DFT results

formula & symmetry & system & functional & remark & result & expt. \\
\hline
CuPt-ordered Ga2AsSb & R3m & -1% uniaxial strain along [0001] & DFT (PBEsol) & - & unit cell dimension a 4.176 angstrom; c 20.23 angstrom; ρ$_{calc}$ 5.479 g/cm3; mean nearest-neighbor separation 2.497 angstrom; shortest As nearest-neighbour distance 2.439 angstrom; distance from As to its farthest first-shell neighbor 2.521 angstrom & - \\
AgIrPt$_{2}$ & C2/m & - & DFT (PBEsol) & - & formation enthalpy 0.19 eV per atom & - \\
B$_{5}$InN$_{6}$ & P3m1 & - & r2SCAN+D3(BJ)-ATM+SOC & - & electronic DOS in a window of about ±0.4 eV centered on the Fermi energy 0.132 states/eV per atom & - \\
C$_{2}$Se$_{2}$Zn & Pc & under biaxial strain of -1.2% in the (010) plane & DFT (PBEsol) & - & unit cell dimension a 5.168 angstrom; unit-cell edge length b 4.444 angstrom; c 6.759 angstrom; ρ$_{calc}$ 5.540 g/cm3; mean nearest-neighbor separation 1.814 angstrom; shortest Zn nearest-neighbour distance 2.130 angstrom & - \\
HfN$_{2}$Ti & P4/mmm & under biaxial strain of +2% in the (001) plane & revPBE & - & mean atomic volume 11.3 Å^3/atom & - \\
O$_{4}$SiTi & P2 & under biaxial strain of +1% in the (010) plane & DFT (PBE) & - & unit cell dimension a 5.983 angstrom; unit-cell edge length b 5.396 angstrom; c 9.476 angstrom; ρ$_{calc}$ 2.279 g/cm3; mean nearest-neighbor separation 1.684 angstrom; shortest Si nearest-neighbour distance 1.630 angstrom & - \\
GeN$_{2}$Zn & R3m & - & DFT-LDA & - & mean atomic volume 11.3 Å^3/atom & GeN2Zn (Pna21): volume = 11.40 Å³/atom (diffraction) \\
CaSc$_{2}$Si$_{2}$ & P4mm & - & WC & doubtful: the gap is so narrow that the bands may be crossed or inverted & calculated E$_{g}$ 0.12 eV & - \\
C$_{2}$GeSn$_{2}$ & R3m & - & DFT (PBEsol) & - & mean atomic volume 17.0 Å^3/atom & - \\
LaNb$_{2}$O$_{8}$Y & C2 & - & MACE-MPA-0 (machine-learned potential) & - & bulk modulus K 121 GPa & - \\
Ag$_{2}$SiTe$_{3}$ & Cc & - & MACE-MPA-0 (machine-learned potential) & without LO-TO splitting & highest phonon wavenumber at q = 0 (without LO–TO splitting) 324 cm-1 & - \\
SbB3N4 & Pmm2 & on the lattice of AlB3N4 & rev-vdW-DF2 & - & electronic DOS in a window of about ±0.2 eV centered on the Fermi energy 0.310 states/eV per atom & - \\